DFT results

gamma-magnesium hydride, under biaxial strain of +2% in the (001) plane by vdW-DF-cx (remark: doubtful) => directional harmonic mean hole mass ⟨1/mh*⟩⁻¹ 1.039 m_0
hexagonal rhenium molybdenum oxide ReMoO6 [P6/mmm] by DFT (PBEsol) => volume per atom 14.8 Å³/atom
AlB2-type chromium diboride [P6/mmm], under 16 GPa by DFT (PBEsol) => mean density of states in a window of roughly ±0.2 eV centred on EF 0.785 states/eV per atom, average electron speed at the Fermi level 2.825 10⁵ m/s, spin polarization around the Fermi energy 54.39 %, maximum atom-resolved spin moment 0.645 Bohr magnetons; vs expt.: CrB2 (hexagonal C32 (AlB2-type), P6/mmm) at ambient pressure: ordered moment 0.5 μB (single crystal, for Cr, neutron scattering)
tetragonal CaGeF4 [P4/nmm] by HSE06@PBE => calculated band gap 5.43 eV
tetragonal In2PAs [P-4m2] by PBE+D3 (remark: without LO-TO splitting) => highest phonon wavenumber at q = 0 (without LO–TO splitting) 290 cm^-1
cubic perovskite YAlO3 [Pm-3m] by r2SCAN meta-GGA => volume per atom 10.0 Å³/atom; vs expt.: YAlO3 (P63/mmc): volume 12.34 Å³/atom (diffraction)
hexagonal nickel nitride by PBE+rVV10L => calculated band gap 0.00 eV
monoclinic silver plumbite [C2/c] by PET-MAD-S 1.6 (machine-learned potential) => volume per atom 17.7 Å³/atom; vs expt.: volume 17.34 Å³/atom (diffraction)
orthorhombic GeSi3 [Cmcm] by AM05 => calculated min. direct gap 0.467 eV
wurtzite aluminum nitride [P63mc], under biaxial strain of +1% in the (0001) plane by r2SCAN+D3(BJ) => volume per atom 10.5 Å³/atom; vs expt.: unstrained AlN (P63mc): volume 10.43 Å³/atom (diffraction)
orthorhombic Pt2Fe3 intermetallic [Immm] by r2SCAN meta-GGA (remark: doubtful: it includes the strain energy of another functional's geometry) => formation enthalpy -0.25 eV atom⁻¹
MnFePtNi9 [P4mm] by DFT (PBEsol) => mean density of states in a window of roughly ±0.4 eV centred on EF 1.135 states/eV per atom, spin polarization around the Fermi energy -35.10 %, maximum atom-resolved spin moment 3.221 Bohr magnetons
chalcopyrite zinc tin antimonide, ε_[001] = -0.8%, uniaxial by PET-MAD-S 1.6 (machine-learned potential) (remark: without LO-TO splitting) => highest phonon wavenumber at q = 0 (without LO–TO splitting) 204 cm^-1
Nowotny–Juza lithium zinc arsenide by DFT (PBEsol) => calculated density 4.804 g/cm3, average nearest-neighbour interatomic distance 2.547 Å, a-axis lattice constant 5.883 Å, avg. NN distance at the As site (8 neighbors) 2.547 Å; vs expt.: density 4.58 g/cm³ (zincblende), a = 5.924 Å (fluorite)
In3AlSbAs3 [P3m1] by PET-MAD-S 1.6 (machine-learned potential) => lowest Γ-point phonon frequency excluding acoustic modes (imaginary reported as negative) 33.83 cm^-1
InGa3S4 [P3m1] by PBE+D3(BJ) => calculated density 4.132 g/cm3, average nearest-neighbour interatomic distance 2.401 Å, a-axis lattice constant 3.668 Å, c 15.60 Å, avg. NN distance at the S site (3 neighbors) 2.401 Å
tetragonal barium titanium tin oxide Ba2TiSnO6 [P4/mmm] by DFT (PBE) => a-axis lattice constant 5.803 Å, c 4.126 Å, calculated density 6.421 g/cm3, average nearest-neighbour interatomic distance 2.197 Å, shortest center-to-vertex distance in the Ba coordination polyhedron 2.902 Å, longest center-to-vertex distance in the Ba coordination polyhedron 2.910 Å
orthorhombic Pt5NiGe3Si [Amm2], +2.25% [010]/[100] shear strain by DFT (PBEsol) => average nearest-neighbour interatomic distance 2.454 Å, shortest center-to-vertex distance in the Pt coordination polyhedron 2.409 Å, longest center-to-vertex distance in the Pt coordination polyhedron 2.979 Å
monoclinic platinum palladium silicide Pt5Pd3Si8 [Pm], +2% [001] uniaxial strain, lateral dimensions fixed by PET-OMAD-S (machine-learned potential) => energy relative to the unstrained structure 4.673 meV atom⁻¹, stress along the uniaxial loading direction (positive for tension) 4.958 GPa
rhombohedral TlIn intermetallic [R-3m] by WC => mean density of states in a window of roughly ±0.4 eV centred on EF 0.540 states/eV per atom
TaSbO5 [I4mm] by DFT (PBE) => electron band mass 0.87 m_0
orthorhombic CoAg intermetallic [Cmmm] by r2SCAN meta-GGA => DOS(EF) 0.605 states/eV per atom, average electron speed at the Fermi level 4.650 10⁵ m/s, spin polarization around the Fermi energy -60.21 %, maximum atom-resolved spin moment 2.091 Bohr magnetons
tetragonal cadmium zinc selenide Cd2ZnSe3 [I-4m2], under biaxial strain of +3% in the (001) plane by Stillinger-Weber (force field) => volume per atom 26.8 Å³/atom
orthorhombic Ge3Si5 [Cmm2] by HSEsol => calculated band gap 0.88 eV
scheelite zirconium germanate, under biaxial strain of +2.4% in the (110) plane by rigid-ion Morse (force field) => energy relative to the unstrained structure 14.68 meV atom⁻¹, average in-plane stress (tensile positive) 9.022 GPa
orthorhombic strontium chloride [Pnnm] by DFT (PBEsol) => εs 7.2; vs expt.: SrCl2 (fluorite, Fm-3m): static permittivity 9.2 (298 K)
cubic Au2Pb intermetallic [Fd-3m], under biaxial strain of +2% in the (001) plane by DFT (PBEsol) (remark: doubtful) => energy relative to the unstrained structure 5.328 meV atom⁻¹
trigonal copper gallium aluminum oxide Cu2GaAlO4 [P-3m1], under biaxial strain of +3.6% in the (10-10) plane by LDA+U => calculated band gap 1.34 eV; vs expt.: unstrained CuAl0.5Ga0.5O2 (alloy, R-3m): band gap 2.84 eV (optical absorption)
monoclinic B2AlN3 [Cm] by DFT (PBEsol) => avg. NN distance at the B site (4 neighbors) 1.635 Å
KLaNb2O6 [P4/mmm], +3.6% shear strain between [001] and [100] by PET-MAD-S 1.6 (machine-learned potential) => energy relative to the unstrained structure 3.638 meV atom⁻¹, shear stress σs 2.409 GPa
orthorhombic Nb3MoRu5Co3 intermetallic [Pmm2] by WC (remark: doubtful: it includes the strain energy of another functional's geometry) => formation enthalpy -0.09 eV atom⁻¹
CsCl-type rhodium aluminide, under 10 GPa by DFT (PBEsol) => a-axis lattice constant 2.930 Å, calculated density 8.572 g/cm3, average nearest-neighbour interatomic distance 2.538 Å, shortest center-to-vertex distance in the Rh coordination polyhedron 2.538 Å, longest center-to-vertex distance in the Rh coordination polyhedron 2.538 Å, (V − V0)/V0 -4.173 %; vs expt.: RhAl (B2, Pm-3m) at ambient pressure: a = 2.981 Å; RhAl (Pm-3m) at ambient pressure: density 8.1 g/cm³ (X-ray)